According to r2SCAN meta-GGA, Zr4In2BC (P-3m1) has an average volume per atom of 19.1 Å³ per atom.

According to vdW-DF3-opt2, 4H-ZnS (P6_3mc) (-2.4% uniaxial strain along [11-20]) has an average volume per atom of 19.4 Å³ per atom. Measurements on unstrained ZnS (4-layer polytype, P63mc) find a volume of 19.81 Å³/atom (diffraction).

According to vdW-DF3-opt2, CaLaAl2Si2 (C2/m) has an average volume per atom of 22.3 Å³ per atom.

At the TM level, WAlO4 (C2/m) shows an average volume per atom of 10.0 Å³ per atom. In the lab, it shows a volume of 9.78 Å³/atom (diffraction).

According to PET-OMAD-S (machine-learned potential), BaLa2Hg3 (P4/mmm) has an average volume per atom of 30.1 Å³ per atom.

According to DFT (PBEsol), CdAl4P4Te (R3m) has an average volume per atom of 22.6 Å³ per atom.

At the HSE06 hybrid DFT level, PdSi (P4/nmm) shows an average volume per atom of 14.1 Å³ per atom. In the lab, PdSi (Pnma) shows a volume of 14.51 Å³/atom (diffraction).

According to r2SCAN meta-GGA, MgY2GeO6 (R-3) has an average volume per atom of 10.9 Å³ per atom.

At the rVV10 level, CaGe3S4 (Pm) (+2.4% biaxial strain in the (010) plane) shows an average volume per atom of 23.2 Å³ per atom.

At the r2SCAN meta-GGA level, Cs3LaY2S6 (Cm) shows an average volume per atom of 30.5 Å³ per atom.

At the HSE12s+SOC level, Ti2TaAl3 (P2/m) shows an average volume per atom of 16.1 Å³ per atom.

At the r²SCAN+rVV10 level, omega-Nb (P6/mmm) shows an average volume per atom of 18.5 Å³ per atom. When Nb (Im-3m) is measured, the volume is 17.98 Å³/atom (diffraction).

At the DFT (PBEsol) level, Mg2Hg2ZnS5 (Cm) shows an average volume per atom of 22.8 Å³ per atom.

According to rVV10, 2H-SnS2 (+0.8% biaxial strain in the (10-10) plane) has an average volume per atom of 23.9 Å³ per atom.

According to DFT (PBEsol), Rh2CuPb (Fm-3m) has an average volume per atom of 15.1 Å³ per atom.

According to HSE06 hybrid DFT, LiMgPdSn-type MnCoNiAl has an average volume per atom of 12.1 Å³ per atom.

According to r²SCAN+SOC, TiRh2Sn (Fmmm) has an average volume per atom of 15.5 Å³ per atom.

According to r²SCAN+rVV10, La2LuNi2 (Cmmm) has an average volume per atom of 23.8 Å³ per atom.

At the r2SCAN meta-GGA level, rock-salt BaO (Fm-3m) (-1% biaxial strain in the (001) plane) shows an average volume per atom of 21.0 Å³ per atom.

At the HSE06 hybrid DFT level, BaAg2Si2 (I4/mmm) (-1% biaxial strain in the (110) plane) shows an average volume per atom of 21.6 Å³ per atom.

At the HISS level, Ti4Cr4C3N (I4mm) shows an average volume per atom of 10.4 Å³ per atom.

At the GAM level, MgK2ZnF6 (Fm-3m) shows an average volume per atom of 13.7 Å³ per atom.

According to BLYP, ordered Cd0.75Zn0.25Se (P-4m2) has an average volume per atom of 30.2 Å³ per atom.

According to DFT-LDA, Ge2C (I-4m2) has an average volume per atom of 14.9 Å³ per atom.

According to r2SCAN meta-GGA, ZrReSi (P-62m) has an average volume per atom of 16.0 Å³ per atom.

At the SevenNet-0+D3(BJ) (machine-learned potential) level, Y2SiMoO8 (I-4) (-1.2% biaxial strain in the (001) plane) shows an average volume per atom of 11.6 Å³ per atom.

According to mBEEF, BaNiO3 (P6_3mc) (-3% uniaxial strain along [11-20]) has an average volume per atom of 13.3 Å³ per atom. In the lab, unstrained BaNiO3 (P63mc) shows a volume of 13.20 Å³/atom (diffraction).

At the PET-OMat-S (machine-learned potential) level, In2AlNSb2 (P3m1) shows an average volume per atom of 26.7 Å³ per atom.

At the Stillinger-Weber (force field) level, Cd2Zn2S3Se (R3m) shows an average volume per atom of 23.1 Å³ per atom.

According to DFT (PBEsol), TaRu5Si4 (P4/mmm) has an average volume per atom of 12.9 Å³ per atom.

According to DFT (PBEsol), MnFe2Hf3Sb6 (P-31m) has an average volume per atom of 20.1 Å³ per atom.

At the PBEsol+D3(BJ) level, Ba2CaO3 (Immm) shows an average volume per atom of 17.9 Å³ per atom.